According to HSE, a Sn substitutional on Al (Sn$_{\mathrm{Al}}$) (2-fold site) in BaMn$_{2}$Al$_{9}$ (space group No. 191) (with 3.7% tin) has a near-Fermi-level density of states (DOS, window half-width ≈ 0.4 eV) of 0.256 states/eV per atom, a spin polarization ratio near the Fermi energy of -38.93 %, a total spin moment per cell of 11.83 μB and a maximum local spin moment of 2.817 μB.
At the DFT-LDA level, Sr$_{2}$Fe$_{3}$O$_{3}$S$_{2}$ (space group No. 55) shows a near-Fermi-level density of states (DOS, window half-width ≈ 0.4 eV) of 0.626 states/eV per atom, a spin polarization ratio near the Fermi energy of -45.68 % and a maximum local spin moment of 3.141 μB. In experiments on Sr2Fe3O3S2 (Pbam), the ordered moment is 3.6 μB (for Fe, 2 K, neutron powder diffraction).